According to r²SCAN, Y<sub>4</sub>N<sub>2</sub>Te<sub>2</sub>S [C2/m] has an elastic constant (C44) of 3.0 GPa, an elastic constant (C55) of 22.0 GPa, an elastic constant (C66) of 51.8 GPa, an elastic constant (C15) of -12.2 GPa, an elastic constant (C25) of -14.9 GPa and an elastic constant (C35) of -5.5 GPa.
At the r²SCAN level, La3Pd4Ge2 [C2/m] shows an elastic constant (C11) of 113 GPa, an elastic constant (C12) of 77.9 GPa, an elastic constant (C13) of 73.1 GPa, an elastic constant (C22) of 147 GPa, an elastic constant (C23) of 82.1 GPa and an elastic constant (C33) of 110 GPa.
According to r²SCAN, BaCaRu<sub>2</sub>O<sub>8</sub> [R-3] has an elastic constant (C11) of 78.4 GPa, an elastic constant (C12) of 40.0 GPa, an elastic constant (C13) of 36.9 GPa, an elastic constant (C33) of 54.8 GPa, an elastic constant (C44) of 30.8 GPa and an elastic constant (C14) of 11.6 GPa.
According to r²SCAN, RhSn4 [P3121] has an elastic constant (C11) of 128 GPa, an elastic constant (C12) of 56.7 GPa, an elastic constant (C13) of 50.8 GPa, an elastic constant (C33) of 154 GPa, an elastic constant (C44) of 43.4 GPa and an elastic constant (C14) of 10.0 GPa.
According to r2SCAN+U+rVV10, MoO(HSO<sub>4</sub>)(SO<sub>4</sub>) [P2<sub>1</sub>/c] has an elastic constant (C11) of 47.8 GPa, an elastic constant (C12) of 22.2 GPa, an elastic constant (C13) of 20.0 GPa, an elastic constant (C22) of 116 GPa, an elastic constant (C23) of 54.6 GPa and an elastic constant (C33) of 74.6 GPa.
At the r²SCAN level, SrCa<sub>2</sub>RhO<sub>5</sub> [Immm] shows an elastic constant (C11) of 335 GPa, an elastic constant (C12) of 45.4 GPa, an elastic constant (C13) of 72.1 GPa, an elastic constant (C22) of 238 GPa, an elastic constant (C23) of 75.7 GPa and an elastic constant (C33) of 262 GPa.
According to r²SCAN, ferroelastic K<sub>3</sub>Na(SeO<sub>4</sub>)<sub>2</sub> has an elastic constant (C11) of 59.8 GPa, an elastic constant (C12) of 25.1 GPa, an elastic constant (C13) of 12.0 GPa, an elastic constant (C22) of 63.9 GPa, an elastic constant (C23) of 14.7 GPa and an elastic constant (C33) of 77.0 GPa.
At the r²SCAN level, ScFe<sub>4</sub>Ge<sub>2</sub> [P4<sub>2</sub>/mnm] (remark: elastically unstable) shows an elastic constant (C11) of 93.4 GPa, an elastic constant (C12) of 133 GPa, an elastic constant (C13) of 88.2 GPa, an elastic constant (C33) of 218 GPa, an elastic constant (C44) of 65.6 GPa and an elastic constant (C66) of 72.7 GPa.
At the r2SCAN+rVV10 level, C<sub>8</sub>H<sub>8</sub>NO<sub>9</sub>Pr [P-1] shows an elastic constant (C11) of 46.1 GPa, an elastic constant (C12) of 30.8 GPa, an elastic constant (C13) of 19.9 GPa, an elastic constant (C22) of 65.6 GPa, an elastic constant (C23) of 17.0 GPa and an elastic constant (C33) of 62.6 GPa.
At the r²SCAN level, Y2GeO4(CO3) [P-1] shows an elastic constant (C44) of 39.6 GPa, an elastic constant (C55) of 65.2 GPa, an elastic constant (C66) of 45.2 GPa, an elastic constant (C14) of -2.8 GPa, an elastic constant (C15) of 3.3 GPa and an elastic constant (C16) of -1.3 GPa.
According to r²SCAN, ZrAl5 [Cmmm] (remark: elastically unstable) has an elastic constant (C11) of 141 GPa, an elastic constant (C12) of 84.2 GPa, an elastic constant (C13) of 88.2 GPa, an elastic constant (C22) of 134 GPa, an elastic constant (C23) of 64.4 GPa and an elastic constant (C33) of 167 GPa.
At the r2SCAN+rVV10 level, Nb<sub>3</sub>WSe<sub>8</sub> [Cm] shows an elastic constant (C44) of 55.0 GPa, an elastic constant (C55) of 15.4 GPa, an elastic constant (C66) of 14.8 GPa, an elastic constant (C15) of 1.2 GPa, an elastic constant (C25) of -8.9 GPa and an elastic constant (C35) of -15.5 GPa.
At the r2SCAN+rVV10 level, C<sub>20</sub>H<sub>10</sub>N<sub>4</sub>O<sub>2</sub> [P-1] shows an elastic constant (C24) of 3.8 GPa, an elastic constant (C25) of 2.2 GPa, an elastic constant (C26) of 16.6 GPa, an elastic constant (C34) of -5.3 GPa, an elastic constant (C35) of -14.5 GPa and an elastic constant (C36) of -1.1 GPa.
According to r²SCAN, LaMg2Cu2 [C2/m] has an elastic constant (C44) of 40.1 GPa, an elastic constant (C55) of 22.7 GPa, an elastic constant (C66) of 24.0 GPa, an elastic constant (C15) of 5.2 GPa, an elastic constant (C25) of -3.0 GPa and an elastic constant (C35) of -7.9 GPa.
According to r²SCAN, Rh<sub>2</sub>CuAl<sub>8</sub> [C2/m] has an elastic constant (C44) of 37.1 GPa, an elastic constant (C55) of 69.5 GPa, an elastic constant (C66) of 29.3 GPa, an elastic constant (C15) of 1.3 GPa, an elastic constant (C25) of -6.7 GPa and an elastic constant (C35) of 9.0 GPa.
According to r²SCAN, ScTiAu<sub>6</sub> [Pmm2] has an elastic constant (C44) of 56.7 GPa, an elastic constant (C55) of 43.0 GPa and an elastic constant (C66) of 32.5 GPa.
According to r2SCAN+rVV10, C<sub>14</sub>H<sub>19</sub>NO [Pc] has an elastic constant (C44) of 10.8 GPa, an elastic constant (C55) of 4.3 GPa, an elastic constant (C66) of 4.3 GPa, an elastic constant (C15) of -0.1 GPa, an elastic constant (C25) of -2.2 GPa and an elastic constant (C35) of -1.3 GPa.
At the r²SCAN level, YWB<sub>4</sub> [Pbam] shows an elastic constant (C11) of 507 GPa, an elastic constant (C12) of 88.3 GPa, an elastic constant (C13) of 102 GPa, an elastic constant (C22) of 503 GPa, an elastic constant (C23) of 111 GPa and an elastic constant (C33) of 448 GPa.
At the r²SCAN level, CoSi [C2/m] shows an elastic constant (C11) of 472 GPa, an elastic constant (C12) of 163 GPa, an elastic constant (C13) of 145 GPa, an elastic constant (C22) of 325 GPa, an elastic constant (C23) of 152 GPa and an elastic constant (C33) of 391 GPa.
According to r²SCAN, Ca<sub>3</sub>AgAu<sub>2</sub>In<sub>3</sub> [P-62m] has an elastic constant (C11) of 94.1 GPa, an elastic constant (C12) of 42.0 GPa, an elastic constant (C13) of 51.1 GPa, an elastic constant (C33) of 63.4 GPa and an elastic constant (C44) of 34.1 GPa.
Measurements on YCu (Pm-3m) find a C11 of 116 GPa, a C12 of 48.4 GPa (300 K, experiment quoted from Morris et al. 2004) and a C44 of 32.3 GPa (300 K, experiment quoted from Morris et al. 2004). According to r²SCAN, CsCl-type YCu has an elastic constant (C11) of 125 GPa, an elastic constant (C12) of 49.9 GPa and an elastic constant (C44) of 37.0 GPa.
According to r²SCAN, Y5Sn [Cmmm] has an elastic constant (C44) of 35.1 GPa, an elastic constant (C55) of 35.6 GPa and an elastic constant (C66) of 39.8 GPa.
According to r2SCAN+rVV10, Cu2(OH)3Cl [P21/m] has an elastic constant (C46) of 1.1 GPa.
According to r²SCAN, La<sub>2</sub>Rh<sub>4</sub>InGe<sub>3</sub> [P-4m2] has an elastic constant (C11) of 172 GPa, an elastic constant (C12) of 109 GPa, an elastic constant (C13) of 116 GPa, an elastic constant (C33) of 171 GPa, an elastic constant (C44) of 45.7 GPa and an elastic constant (C66) of 42.7 GPa.
According to r2SCAN+U, CoGa2TeO8 [Cmmm] has an elastic constant (C11) of 562 GPa, an elastic constant (C12) of 34.4 GPa, an elastic constant (C13) of 137 GPa, an elastic constant (C22) of 289 GPa, an elastic constant (C23) of 141 GPa and an elastic constant (C33) of 497 GPa.
At the r2SCAN+U level, Bi<sub>2</sub>ZnCrO<sub>6</sub> [P1] shows an elastic constant (C11) of 206 GPa, an elastic constant (C12) of 57.1 GPa, an elastic constant (C13) of 78.3 GPa, an elastic constant (C22) of 198 GPa, an elastic constant (C23) of 68.3 GPa and an elastic constant (C33) of 87.1 GPa.
At the r2SCAN+rVV10 level, CdTe [R-3m] (remark: elastically unstable) shows an elastic constant (C11) of 47.9 GPa, an elastic constant (C12) of 20.2 GPa, an elastic constant (C13) of 4.3 GPa, an elastic constant (C33) of 20.9 GPa, an elastic constant (C44) of -3.3 GPa and an elastic constant (C14) of -0.5 GPa.
At the r²SCAN level, MoTbO4Br [P-1, No. 2] shows an elastic constant (C24) of 2.5 GPa, an elastic constant (C25) of -0.1 GPa, an elastic constant (C26) of 1.8 GPa, an elastic constant (C34) of 8.3 GPa, an elastic constant (C35) of 5.8 GPa and an elastic constant (C36) of -4.6 GPa.
At the r²SCAN level, SrLaNi2Ge4 [Amm2] shows an elastic constant (C11) of 163 GPa, an elastic constant (C12) of 45.3 GPa, an elastic constant (C13) of 71.6 GPa, an elastic constant (C22) of 135 GPa, an elastic constant (C23) of 60.2 GPa and an elastic constant (C33) of 153 GPa.
At the r²SCAN level, NaSb<sub>5</sub>O<sub>8</sub> [P-1] shows an elastic constant (C45) of -0.1 GPa, an elastic constant (C46) of -4.4 GPa and an elastic constant (C56) of 1.1 GPa.
According to r2SCAN+rVV10, C12H14Cu3N16O6 [P-1] has an elastic constant (C45) of -0.7 GPa, an elastic constant (C46) of -0.9 GPa and an elastic constant (C56) of 0.3 GPa.
According to r2SCAN+rVV10, C6H4Cl2CuN2 [P21/c] has an elastic constant (C44) of 3.1 GPa, an elastic constant (C55) of 5.1 GPa, an elastic constant (C66) of 6.2 GPa, an elastic constant (C15) of 0.9 GPa, an elastic constant (C25) of 0.0 GPa and an elastic constant (C35) of 3.4 GPa.